crystal	symmetry	system	functional	calculated smallest direct gap [eV]	measured
rocksalt KCl	Fm3̄m	pressurized to 2 GPa	GW (G0W0 from LDA)	8.380	KCl (NaCl type, Fm-3m) at ambient pressure: band gap 8.5 eV
hexagonal GaN	P6̄m2	-	r2SCAN+rVV10	2.010	GaN (P63mc): band gap 3.39 eV (bulk)
orthorhombic Zn₂SnO₄	Pbam	-	HSE06@PBE	2.736	-
monoclinic SbP₄TaO₁₀	Pc	-0.5% biaxial strain parallel to (010)	HSE06+D3(BJ)	2.672	-
monoclinic PbSnSSe	Pm	-3% biaxial strain parallel to (001)	B3PW91	1.615	-
monoclinic As₂S₃	C2/m	constrained to the As₂Se₃ lattice	r2SCAN+rVV10	0.888	unstrained As2S3 (phase not stated): smallest direct gap 2.9 eV (single crystal, 10 K, strong direct-transition edge, optical absorption)
hexagonal Na₂S	P6₃/mmc	-	HSE06@PBE	2.646	-
tetragonal SrPbSnTiO₆	I4̄	-	LDA	2.962	-
t-ZrO₂	-	-	optB86b-vdW	4.206	ZrO2 (tetragonal, P42/nmc): smallest direct gap 5.87 eV (film, nanostructure, 5 nm layers in Al2O3 nanolaminate, Al2O3 absorption subtracted, optical transmission and reflection)
trigonal TiSi₃O₈	P3m1	-	HSE06	6.175	-
Zn3SO2	Cmc21	-	HSE06@PBE	2.839	-
trigonal AlB₂P₂Sb	P3m1	pressurized to 5 GPa	PBE	0.593	-
SnPtS₄	-	ultrathin sheet, -1% in-plane biaxial strain	HSE06@PBE	2.565	-
cubic Na₂YAuCl₆	Fm3̄m	-	HSE06	3.772	-
trigonal CaPb₂PSb	P3m1	-	PBE	0.588	-
rhombohedral Pb₃NbPO₈	R3m	-	r2SCAN	3.340	-
hexagonal ordered InGa₀.₅Al₀.₅S₃	P6̄m2	-	PBE+D4	0.420	-
tetragonal SrTiN₂	P4/nmm	-	GW (G0W0 from PBE)	1.885	band gap 1.63 eV (polycrystal, optical absorption edge)
orthorhombic perovskite SrZrO₃	Pnma	-	LDA	3.672	-
InAlN2	R-3m	+0.5% biaxial strain in the (0001) plane	optB88-vdW	1.855	Al0.5In0.5N (alloy, wurtzite, P63mc): optical gap 2.56 eV (film, sputtered on sapphire, degenerate n-type 10^20-10^21 cm-3, Burstein-Moss shifted)
tetragonal ordered Ba₀.₅Sr₀.₅HfO₃	P4/mmm	pressurized to 2.5 GPa	TPSS	4.036	-
monoclinic ZrGe₂SiO₈	C2	-	HSE06@PBE	6.319	-
monoclinic HfGeSiO₆	P2	-	HSE06@PBE	6.112	-
orthorhombic ordered SnS₁.₅Se₀.₅	Pmc2₁	uniaxial [010] strain of -2%	HSE06@PBE	1.472	-